DFT results

Crystal & Symmetry & Case & Method & Calculated smallest direct gap [eV] & experiment \\
\hline
SrCaTi$_2$O$_6$ & Cmcm, No. 63 & - & HSEsol & 3.477 & - \\
ScInAlN3 & I4mm & +2% uniaxial strain along [110] & GW (G0W0@PBE) & 2.120 & - \\
Na$_2$H$_2$SbI & Pm, No. 6 & - & HSE06@PBE & 1.536 & - \\
Zr$_3$N$_2$O$_3$ & Cmc2$_1$, No. 36 & +2.25% biaxial strain in the (001) plane & DFT-PBE & 2.775 & - \\
InAl$_3$N$_4$ & Cm, No. 8 & +1% uniaxial strain along [001] & DFT (LDA) & 2.261 & - \\
GeHfO$_4$ & F-43m, No. 216 & - & revPBE & 4.688 & - \\
Ge$_2$Si & P3m1, No. 156 & - & revPBE & 0.488 & - \\
CuCl & Fm-3m, No. 225 & - & DFT-PBEsol & 1.782 & CuCl (F-43m): band gap 3.4 eV \\
NbCoPb & F-43m, No. 216 & +4.5% biaxial strain in the (110) plane, other dimensions held & GLLB-SC & 1.133 & - \\
K4Na4SiGe3As8 & C2 & - & revPBE & 0.844 & - \\
YNbO$_4$ & P2$_1$/c, No. 14 & - & DFT-PBEsol & 2.182 & YNbO4 (C2/c): optical gap 4.3 eV (luminescence excitation spectrum) \\
Sc$_2$Sb$_2$Se$_3$Te$_3$ & - & sheet & DFT-PBE & 0.944 & - \\
Ta$_2$O$_5$ & I4/mmm, No. 139 & - & DFT-r2SCAN & 2.150 & Ta2O5 (Amm2): band gap 4.0 eV (powder, diffuse reflectance) \\
Be3HgO4 & I-42m & - & HSE06@PBE & 3.279 & - \\
Sn$_2$GeSi$_3$N$_8$ & Pm, No. 6 & -3% biaxial strain in the (001) plane & PBE0@PBE & 3.890 & - \\
MgCdZn2O4 & P3m1 & - & DFT-HSE06 & 1.849 & - \\